Simulation summary

According to LDA, As2 Cl2 Cr1 Zn3 (space group Cmm2, no. 35) has a magnetic moment of 0.49 μB per atom.
According to MACE-MPA-0 (machine-learned potential), Mo1 O8 Ta1 V1 (space group Cm, no. 8) (P = 5 GPa) has a volume per atom of 13.4 Å³ per atom.
According to PET-OMat-S (machine-learned potential), La2ScVO6 (space group P4/mmm) has a lowest ω<sub>opt</sub>(Γ) (< 0 if imaginary) of -135.0 cm^-1.
At the PBEsol level, a sheet of ScGe2SbS5 (remark: doubtful) shows an E<sub>vac</sub> − E<sub>CBM</sub> of 5.65 eV.
According to PBE, a two-dimensional (2D) nanosheet of ordered WS<sub>1.5</sub>Se<sub>0.5</sub> (biaxial strain ε<sub>∥</sub> = +0.75%) has a calculated minimum direct band gap of 1.647 eV.
At the HSE06@PBE level, SnC (space group P63mc) (+1% biaxial strain in the (0001) plane) shows a calculated bandgap of 1.49 eV.
At the PBE level, BaCoSO (space group Cmcm) (no spin) shows a density of states N(E) averaged over approximately E<sub>F</sub> ± 0.4 eV of 0.908 states/eV per atom.
At the PBEsol level, Al2 Ga1 N4 Y1 (space group Pm, no. 6) shows a calculated bandgap of 2.07 eV.
At the PBEsol level, rhombohedral double perovskite Ba<sub>2</sub>BiTaO<sub>6</sub> ((0001) plane strained biaxially by +1.6%, remaining dimensions unchanged) shows a mean NN distance of 2.187 Å, a min. Bi–1NN distance of 2.369 Å and a largest Bi–ligand distance in the first coordination shell of 2.369 Å.
According to PBE, Fe2 Mg1 P1 (space group Pnma, no. 62) has a heat of formation of -0.33 eV/atom.
At the PET-OMAD-S (machine-learned potential) level, Bi1 K1 La1 (space group I4/mmm, no. 139) shows a volume per atom of 39.9 Å³ per atom.
At the PET-OMat-S (machine-learned potential) level, Cs2BaSnI6 (space group P4/m) shows a C<sub>44</sub> of 3.63 GPa.
According to PBE, Co1 Fe1 Sn2 (space group P6/mmm, no. 191) has a magnetic moment of 0.43 μB per atom.
Experiment gives unstrained TiO2 (anatase, I41/amd) an electron mass of 1 m_e (smallest effective mass, slightly oxygen-deficient). At the PBE level, rutile TiO2 (space group P42/mnm) (-3% biaxial strain in the (001) plane) (remark: doubtful) shows a m<sub>e</sub>* of 0.88 m_e.
According to PBEsol, La1 Pd1 Sb2 (space group P4/nmm, no. 129) (lattice fixed to that of LaAgSb<sub>2</sub>) has a C<sub>33</sub> of 79.33 GPa, a C<sub>44</sub> of 33.69 GPa, a VRH Poisson's ratio of 0.300, a longitudinal sound velocity v<sub>l</sub> (polycrystalline) of 3.630 km/s, a polycrystalline transverse sound velocity of 1.939 km/s and an elastic Debye temperature θ<sub>D</sub> of 219.0 K.
According to SevenNet-0 (machine-learned potential), Ca1 O3 Zn2 (space group R3, no. 146) (P = 5 GPa) has a volume per atom of 13.4 Å³ per atom.
At the revPBE level, In (space group Im-3m) (remark: doubtful: it includes the strain energy of another functional's geometry) shows a ΔE (vs. R-3m phase) of -2.53 meV atom⁻¹.
At the AM05 level, Al2 B1 In3 P6 (space group Cm, no. 8) shows a volume per atom of 21.4 Å³ per atom.
According to optB88-vdW, Cl2 Ni2 O1 S1 (space group Pmm2, no. 25) has a magnetic moment of 0.06 μB per atom.
According to r2SCAN+rVV10, As1 I1 Mo1 (space group R3m, no. 160) has a density of states N(E) averaged over approximately E<sub>F</sub> ± 0.2 eV of 0.218 states/eV per atom and a mean magnitude of the group velocity on the Fermi surface of 3.480 10⁵ m/s.
At the MACE-MPA-0 (machine-learned potential) level, Mn2 Se4 Zn1 (space group Fd-3m, no. 227) (+2.4% isotropic strain within the (001) plane) shows a volume per atom of 22.1 Å³ per atom.
According to PBEsol, TiCo2NiSi2 (space group Pmc21) (-3% uniaxial strain along [100]) has a largest Ti–ligand distance in the first coordination shell of 2.787 Å and an avg. transverse strain ε<sub>T</sub> of 1.367 %.
At the PBEsol level, Li2 Nb1 O6 Os1 (space group R3, no. 146) (+1.2% isotropic strain within the (0001) plane) shows a density of states N(E) averaged over approximately E<sub>F</sub> ± 0.2 eV of 0.566 states/eV per atom.
Experiment gives unstrained CrPb2O5 (C2/m) a volume of 15.86 Å³/atom (diffraction). According to r2SCAN, phoenicochroite (CrPb<sub>2</sub>O<sub>5</sub>) (-0.8% strain applied along the [100] axis) has a volume per atom of 16.2 Å³ per atom.